Simulation summary

chalcopyrite magnesium silicon nitride by vdW-DF-cx → computed smallest direct gap 3.677 eV; vs measured: MgSiN2 (Pna21): smallest direct gap 6.35 eV (film, optical transmittance)
moly disilicide (MoSi2) (#191) by revPBE → computed E_g 0.00 eV